Computed values

Fe4IrAl5 [P4/mmm], -0.8% biaxial strain in the (001) plane by PBEsol => net moment 0.25 μB per atom
YTiGe [I4/mmm] by r²SCAN => density of states within about 0.2 eV of the Fermi level 0.440 states/eV per atom, spin polarisation near the Fermi level 40.95 %, largest spin moment on one atom 1.000 μB
trigonal Mo2Re2S3Te5 [P3m1], external pressure of 2 GPa by rVV10 => net moment 0.02 μB per atom
Ag5SbSe4 [C2/m] by vdW-DF-C09 (remark: doubtful: it includes the strain energy of another functional's geometry) => energy of formation 0.03 eV per atom
tetragonal CsRb2TcO4 [I-4] by HSE06 => calculated band gap 2.27 eV
monoclinic TiPtTe4 [P2/m] by PBEsol+DMFT => calculated band gap 0.00 eV
rhombohedral BiGe6As [R3m] by PBEsol => density 7.188 g/cm³, mean distance to the nearest neighbour 2.714 Å, lattice constant a 7.674 Å, lattice constant c 9.779 Å, mean distance from the Ge site to its 6 nearest neighbours 2.801 Å
cubic Hf4BP3 [Pm-3m], external pressure of 6 GPa by HSE12s => density of states within about 0.2 eV of the Fermi level 0.229 states/eV per atom
rhombohedral Bi2LaGaO6 [R3], at the lattice parameters of Bi2LaAlO6 by HSE06 => mean distance to the nearest neighbour 2.102 Å, mean distance from the Ga site to its 6 nearest neighbours 2.040 Å
Y2Pt4ZnGa3 [P-4m2] by SevenNet-0 (machine-learned potential) => volume 18.6 Å³ per atom
trigonal Ag2NiSn [P3m1] by PET-OMat-S (machine-learned potential) => energy of formation 0.14 eV per atom
triclinic Mg3HgZn2S6 [P1], P1 configuration, 50% heteroatomic pairs by r²SCAN => calculated band gap 2.57 eV
trigonal VSn2PtSe8 [P3m1], -1.6% axial strain in the [0001] direction by rVV10 => lattice constant a 3.833 Å, lattice constant c 22.68 Å, density 6.420 g/cm³, mean distance to the nearest neighbour 2.668 Å, shortest distance from V to its first shell of neighbours 2.587 Å, longest distance from V to its first shell of neighbours 2.614 Å
monoclinic C7H4BrNS [P2_1] by optB88-vdW => mean electron mass 2.64 electron masses
cubic HfTiBr6 [Fm-3m] by PBEsol+SOC (remark: not the ground state) => density of states within about 0.2 eV of the Fermi level 0.610 states/eV per atom, largest spin moment on one atom 1.435 μB, largest orbital moment on one atom, in size 0.082 μB
cubic HfVF6 [Fm-3m] by r²SCAN (remark: doubtful: two programs disagree under PBEsol) => mean distance to the nearest neighbour 1.999 Å
monoclinic Sr2MnWO6 [P2_1/c], under biaxial strain of +2.4% in the (100) plane by HSE06 (remark: not the ground state) => volume 13.3 Å³ per atom [lab value: unstrained Sr2MnWO6 (P21/c): volume = 12.92 Å³/atom (diffraction)]
cubic HfCrRuAl [F-43m], tetrahedral magnetic structure by LDA => largest spin moment on one atom 2.322 μB, energy relative to the parallel start 144.6 meV per Cr atom
rutile-type ruthenium dioxide, under biaxial strain of -0.5% in the (110) plane by MS-B86bl => density of states within about 0.2 eV of the Fermi level 0.493 states/eV per atom, energy relative to the unstrained cell 1.276 meV/atom, mean in-plane stress, positive in tension -3.333 GPa
trigonal RbAlSe2O8 [P-3m1], external pressure of 12 GPa by r²SCAN => lattice constant a 5.136 Å, lattice constant c 6.718 Å, density 4.310 g/cm³, mean distance to the nearest neighbour 1.724 Å, shortest distance from O to its first shell of neighbours 1.615 Å, longest distance from O to its first shell of neighbours 1.620 Å
Nb3WS6 [R3] by MN15-L => density of states within about 0.2 eV of the Fermi level 0.547 states/eV per atom
orthorhombic WTe3 [Cmcm] by LDA => volume 24.3 Å³ per atom
α-Zn3P2 [P42/nmc], -2% biaxial strain in the (001) plane by revPBE0 => calculated band gap 1.79 eV [lab value: unstrained Zn3P2 (P42/nmc): band gap = 1.5 eV (300 K, direct)]
hexagonal YNaO2 [P6_3/mmc] by PBE0 => calculated smallest direct gap 4.029 eV
orthorhombic Co3PdNi4 [Pmm2] by r²SCAN => density of states within about 0.2 eV of the Fermi level 0.971 states/eV per atom, spin polarisation near the Fermi level -71.25 %, largest spin moment on one atom 2.035 μB
Ge7C [Pmm2], +2% biaxial strain in the (010) plane by HSE06 => calculated band gap 0.00 eV
CuWS4 [P2/c], at 6 GPa by r²SCAN => density of states within about 0.4 eV of the Fermi level 0.466 states/eV per atom
Li2InGaS4 [I-42m] by LMBJ => mean electron mass 0.34 electron masses
orthorhombic C6H11AuCl2S3 [P2_12_12_1] by rVV10 => hole mass (harmonic mean over directions) 4.859 m_e
rhombohedral Ga4As3Sb [R3m] by PET-MAD-S 1.6 (machine-learned potential) => energy of formation -0.37 eV per atom
triclinic Ag2Zn2AlGaTe6 [P1] by r²SCAN => elastic Debye temperature 200.9 K
orthorhombic Cu2CdGeSe2Te2 [Fmm2] by BEEF-vdW => calculated band gap 0.00 eV